1. rhombohedral Au3Cu (R-3m), (10-10) surface, 8.2-Å-thick slab: HSE06 hybrid DFT calculated bandgap 0.00 eV [expt.: bulk Au3Cu (ordered L1_2, Pm-3m): band gap = 0 eV (metallic, no gap)]
2. hexagonal TaCo3 (P63/mmc), (0001) surface, 10.3-Å-thick slab: DFT (PBEsol) calculated bandgap 0.00 eV
3. Ga2SeTe2 (Cc), (010) surface, 7.0 Å film: HISS calculated bandgap 1.51 eV [expt.: bulk Ga2SeTe2 (defect zincblende with ordered vacancy planes, F-43m): band gap = 1.22 eV (optical transmission and reflectance)]
4. rhombohedral Ru2PtAg (R3m), (11-20) surface, 6.8-Å-thick slab: HSE06 hybrid DFT calculated bandgap 0.00 eV
5. orthorhombic SnSeTe (Pnma), (110) surface, 7.8-Å-thick slab: HSE06 hybrid DFT calculated bandgap 0.00 eV
6. tetragonal Co2NbGe2 (I4/mmm): HISS+SOC calculated bandgap 0.00 eV
7. trigonal RaAs2O6 (P-31m), (10-11) surface, 3.5-Å-thick slab: HSE06 hybrid DFT calculated bandgap 5.44 eV
8. cubic HfIrSn (F-43m): HSE06 hybrid DFT calculated bandgap 0.00 eV